Calculated properties

Cl<sub>6</sub>NaTl<sub>2</sub>Y [R-3] by r²SCAN => volume 29.2 Å³ per atom
AuCuSi [F-43m] by SevenNet-0 (machine-learned potential) => volume 16.0 Å³ per atom
FeLaO<sub>6</sub>Sr<sub>2</sub> [Fm-3m] by WC (remark: not the ground state) => volume 14.0 Å³ per atom
K4HgP2 [R-3m] by GGA-PBEsol => volume 34.6 Å³ per atom [measured: volume = 35.78 Å³/atom (diffraction)]